r2SCAN gives Hf4CoIr3Sb4 [P-43m] (+1.5% uniaxial strain along [111]) a calculated band-gap energy of 1.27 eV.
PBEsol predicts that Fe2Co3Pt7Ni2 [P4mm] has a net magnetic moment μ of 1.06 μB/atom.
MACE-MPA-0 (machine-learned potential) predicts that cubic CsPbF3 [Pm-3m] (-1.5% biaxial strain in the (001) plane) has a lowest q = 0 optical phonon frequency ν_opt (minus sign if imaginary) of -53.24 cm^-1.
r2SCAN gives ZrHfN2 [No. 123] a volume of 11.8 Å3/atom.
PBEsol gives AlGa2N3 [No. 156] a calculated Eg (direct) of 2.240 eV. In experiments on AlGa2N3 (alloy, P63mc), the band gap is 4.09 eV (film, photoluminescence peak).
WC gives an atomically thin sheet of Ti2Te3S (+1.5% in-plane biaxial strain) a density of states within about 0.2 eV of the Fermi energy of 0.559 states/eV per atom, a ΔE vs. the undeformed cell of 1.662 meV atom⁻¹ and a mean in-plane 2D stress (positive = tensile) of 0.847 N/m.
PBEsol gives TaNb [No. 65] (applied [010]–[001] shear of +1.5%) (remark: without LO-TO splitting) an ω_max(Γ) of 168 cm^-1.
PBEsol gives HfSiCSn [No. 156] a volume of 18.4 Å3/atom.
PET-OMat-S (machine-learned potential) gives Zr2MoRu3Si3 [No. 38] a G_Hill of 90.73 GPa and a modulus of elasticity (Hill average) of 236.4 GPa.
LDA gives MnZn4S5 [No. 156] (applied [0001]–[1-100] shear of +4.5%) a highest spin moment of any atom of 4.437 Bohr magnetons.
r2SCAN predicts that Cs2LiInI6 [No. 123] (remark: doubtful: it includes the strain energy of another functional's geometry) has a formation enthalpy of -1.35 eV/atom.
PBEsol predicts that MgSn2TeO6 [No. 225] (cell parameters taken from MgPb2TeO6) has a conduction-band effective mass of 0.48 m_0.